Simulation summary

Measurements on VSe2 (P-3m1) find a bulk modulus of 46.5 GPa (1T trigonal, 300 K, high-pressure powder x-ray diffraction). LDA predicts that trigonal VSe2 in P-3m1 has a K0 of 53 GPa. r2SCAN+U gives Zn3NiFe8O16 in C2 a K0 of 184 GPa. r2SCAN gives monoclinic Ta2Ru3 in P2/m a K0 of 265 GPa. r2SCAN predicts that monoclinic InMo(BO3)2 in C2/c has a K0 of 185 GPa. r2SCAN gives monoclinic Ca2RuTcO6 in P21/c a K0 of 190 GPa. r2SCAN predicts that tetragonal La3MnN5 in I4/mcm has a K0 of 137 GPa. r2SCAN predicts that hexagonal LaHg2 in P63/mmc has a K0 of 62 GPa. Experiment gives CaC2 (CaC2-I, tetragonal, I4/mmm) a bulk modulus of 62 GPa (powder, in situ high-pressure XRD). r2SCAN predicts that rhombohedral CaC2 in R-3m has a K0 of 73 GPa. PBEsol predicts that tetragonal CoCuBe in P4/mmm has a K0 of 189 GPa. r2SCAN predicts that Mn2TiSi in P4/mmm has a K0 of 129 GPa. r2SCAN gives B2 TiTc a K0 of 217 GPa. r2SCAN gives rhombohedral FeInO3 in R32 a K0 of 193 GPa. As measured, PbTiO3 (tetragonal perovskite, P4mm) has a bulk modulus of 82.4 GPa (298 K, Birch-Murnaghan fit with K0' fixed at 4, high-pressure X-ray diffraction). r2SCAN+rVV10 predicts that PX-phase PbTiO3 has a K0 of 73 GPa. r2SCAN+U predicts that hexagonal Cu3MnRh4O9 in P-6m2 has a K0 of 193 GPa. r2SCAN gives orthorhombic PbMg2O4 in Imma a K0 of 131 GPa. r2SCAN+D4 gives rhombohedral Bi2Sb2Se3 in R-3m a K0 of 30 GPa. r2SCAN+rVV10 gives monoclinic Pb3Se2Cl2 in C2/m a K0 of 20 GPa. r2SCAN+U predicts that orthorhombic CuMg2NiO4 in Imma has a K0 of 171 GPa. r2SCAN+rVV10 predicts that monoclinic MnTi3Se6S2 in C2/m has a K0 of 36 GPa. r2SCAN predicts that LiFe2Ni3Sb3 in Imm2 has a K0 of 112 GPa. r2SCAN+U predicts that tetragonal ZnMn4O5 in I-4 has a K0 of 125 GPa. r2SCAN predicts that Ga4As3P in I-42m has a K0 of 76 GPa. r2SCAN+rVV10 predicts that CdTh5Se4 in C2/m has a K0 of 97 GPa. r2SCAN+U gives orthorhombic MnV4O5 in Cmcm a K0 of 179 GPa.